Computed values

PBE run on CdZnSe2 (R3m), (11-20) surface, 8.4 Å film finished: IP = 5.74 eV
LDA run on ordered GeS0.5Se0.5 (#11), sheet, 3 ML finished: IP = 4.94 eV [measured: GeS0.5Se0.5 (alloy, Pnma): ionisation energy 5.6 eV (XPS)]
PBEsol run on Ga2AlP2As (010) surface (#44), 5.9 Å thick finished: IP = 5.32 eV
r2SCAN+rVV10 run on zinc-blende GaP (F-43m), (110) surface, 15.6 Å film finished: IP = 5.55 eV [measured: ionisation energy 6.01 eV ((110) face)]
HSE06 run on SnSSe (#156), sheet, 3 ML (remark: doubtful) finished: IP = 6.35 eV
PBEsol run on chalcopyrite CuInTe2 (110) surface, 8.9 Å thick finished: IP = 4.78 eV
PBEsol run on ordered Hf0.5Zr0.5O2 (010) surface (#59), 5.4 Å thick finished: IP = 4.68 eV
PBE run on 1T-HfSe2, sheet, 1-layer finished: IP = 5.51 eV
WC run on Hf2SnS6, neutral Sn-on-S antisite (next to 2 Hf and 1 Sn) in a sheet, 27-atom cell (remark: doubtful: the k-points may have missed a band edge, or a crossing of bands) finished: IP = 5.55 eV
RPBE run on Ga3As2Sb (P3m1), (11-20) surface, 8.3 Å film finished: IP = 4.62 eV
PBE run on In4AlP4As (R3m), (11-20) surface, 4.1 Å film finished: IP = 5.60 eV
PBEsol run on α-LiAlO2 (R-3m), (11-20) surface, 5.7 Å film finished: IP = 6.05 eV